compound; space group; system; experiment; theory; remark; result
LaAgOSe(100); P4/nmm, #129; d_slab = 4.1 Å; -; vdW-DF2; -; E_vac − E_CBM 4.09 eV
cadmium mercury selenide (CdHg₂Se₃); Cc, #9; (010) slab, d_slab = 19.5 Å; -; LDA; doubtful: it includes the strain energy of another functional's geometry; surface energy 0.43 J m-2
cesium potassium mercury antimonide (Cs₂K₂HgSb₂); R3̄m, #166; (112̄0) slab, d_slab = 6.1 Å; -; HISS; doubtful: it includes the strain energy of another functional's geometry; surface energy 0.18 J m-2
BaAg₃In intermetallic; I4mm, #107; (100) slab, d_slab = 5.0 Å; -; r²SCAN+SOC; -; average DOS within approximately ±0.2 eV of the Fermi level 0.537 states/eV per atom
barium gold phosphide (BaAu₂P₄); Fddd, #70; Pb_P defect, 1 in every 16 substituted; -; r2SCAN; -; "lattice parameter a 6.400 Å; unit-cell parameter b 9.262 Å; unit-cell parameter c 22.69 Å; average distance from the dopant site to its 3 nearest neighbors 2.710 Å; relative variation of the volume per atom 3.015 %"
LiTCB; P4̄3m, #215; Si_B defect, 1 in every 4 substituted; -; PBEsol; -; "total spin moment per cell 1 Bohr magnetons; maximum local spin moment 0.051 Bohr magnetons"
scandium selenide (Sc₂Se); Pnma, #62; (100) slab, d_slab = 10.8 Å; -; PBEsol; -; surface energy 1.03 J m-2
iron(IV) chloride; Cmmm, #65; neutral V_Cl defect (1-fold site), 40-site supercell, μ_Fe at the Fe-rich limit; -; HSE06; doubtful: it includes the strain energy of another functional's geometry; formation energy -2.15 eV
hcp Al; P63/mmc; -; Al (Fm-3m): volume = 16.60 Å³/atom (diffraction); PBEsol; -; atomic volume 16.3 Å³ per atom
TiNb₅Ni₆ intermetallic; Immm, #71; -; -; PET-OMat-S (machine-learned potential); -; atomic volume 14.3 Å³ per atom
GaAl₂As₂Sb; Imm2, #44; -; -; HSE06; -; calculated band gap Eg 1.65 eV
manganese hafnium arsenide (MnHfAs₂); P3̄m1, #164; P_As defect (next to 6 Hf), doped with 6.25% phosphorus; -; PBEsol; -; "lattice parameter a 3.672 Å; unit-cell parameter c 11.83 Å; average distance from the dopant site to its 6 nearest neighbors 2.553 Å; relative variation of the volume per atom -1.182 %"
BeAg2SnSe4; I-4; -; -; PBEsol; -; effective mass of electrons 0.06 m_e
Ca₃Pd₂Ag₇ intermetallic; C2/m, #12; -; -; HSE06; -; average DOS within approximately ±0.4 eV of the Fermi level 0.329 states/eV per atom
strontium cobalt platinum oxide (Sr₃CoPtO₆); R3̄c, #167; Al_Pt defect, 1 in every 4 substituted; -; PBEsol; -; "total spin moment per cell 13 Bohr magnetons; maximum local spin moment 2.585 Bohr magnetons"
NbW₃S₆Se₂; P6̄m2, #187; neutral V_Se defect, simulation box of 36 atoms; -; rVV10; -; average DOS within approximately ±0.4 eV of the Fermi level 0.232 states/eV per atom
Ga2MnWO8; Cmmm; Sn substituting for Ga, 1 in 8; -; r2SCAN; -; "lattice parameter a 6.362 Å; unit-cell parameter b 6.634 Å; unit-cell parameter c 5.884 Å; average distance from the dopant site to its 6 nearest neighbors 2.038 Å; relative variation of the volume per atom 1.644 %"
nickel cobalt germanide (NiCo₂Ge₂); P6̄m2, #187; Pd_Ni defect, 1 in every 6 substituted; -; r2SCAN; not the ground state; "average DOS within approximately ±0.4 eV of the Fermi level 0.678 states/eV per atom; spin polarization near EF -44.98 %; total spin moment per cell 15.59 Bohr magnetons; maximum local spin moment 1.425 Bohr magnetons"
SnHf2MoS8; C2/m; neutral Sn-on-Hf antisite, 24-atom cell, from the pure elements; -; HSE06; doubtful: it includes the strain energy of another functional's geometry; formation energy 4.08 eV
Hf4TaSe10; C2/m; -; -; optB86b-vdW; -; average DOS within approximately ±0.4 eV of the Fermi level 0.282 states/eV per atom
RaAg2SnS4; I222; (010) surface, 14.5 Å film; -; SCAN+rVV10; -; E_vac − E_VBM 5.64 eV
titanium nickel phosphide (TiNiP); Pnma, #62; Co_Ni defect, 1 in every 8 substituted; -; HSE06; -; average DOS within approximately ±0.4 eV of the Fermi level 0.414 states/eV per atom
cobalt silicide (Co₃Si); Pmmn, #59; (100) slab, d_slab = 5.9 Å; -; HSE06; -; net magnetization 1.33 Bohr magnetons per atom
ordered InP₀.₇₅As₀.₂₅(112̄0); P3m1, #156; d_slab = 4.2 Å; -; PBEsol; -; E_vac − E_VBM 5.52 eV
Bi₃Te₂S; P3̄m1, #164; Ru_Bi defect (next to 3 S), 1 in every 18 substituted; -; BEEF-vdW; doubtful; energy of substitution 1.23 eV
hafnium digermanide; C2/c, #15; Zr_Hf defect, 1 in every 10 substituted; -; PET-OMat-S (machine-learned potential); -; energy of substitution -0.39 eV
Fe₂Al₃ intermetallic; I4/mmm, #139; (001) slab, d_slab = 14.2 Å; -; LDA; -; "average DOS within approximately ±0.2 eV of the Fermi level 0.808 states/eV per atom; maximum local spin moment 0.000 Bohr magnetons"
beryllium zinc sulfide (BeZnS₂); Cm, #8; (112̄0) slab, d_slab = 7.2 Å; -; HSE06; -; calculated band gap Eg 4.26 eV
Th₂N₂S(112̄0); P3̄m1, #164; d_slab = 8.0 Å; -; HSE06; -; "mean nearest-neighbour (NN) spacing 2.388 Å; slab thickness between the outermost nuclei 6.029 Å; smallest interatomic separation 2.224 Å"
magnesium rhodium germanide (MgRh₄Ge₆); I4̄2m, #121; neutral Nᵢ defect, 33 atoms per supercell, pure elements as reference; -; rMS-RPBEl; doubtful: it includes the strain energy of another functional's geometry; formation energy 2.09 eV
InGaBP₃; Cm, #8; -; -; PBEsol; -; calculated band gap Eg 0.39 eV
CsAuTe₂Se(110); C2/c, #15; d_slab = 11.6 Å; -; EV93; -; calculated band gap Eg 0.55 eV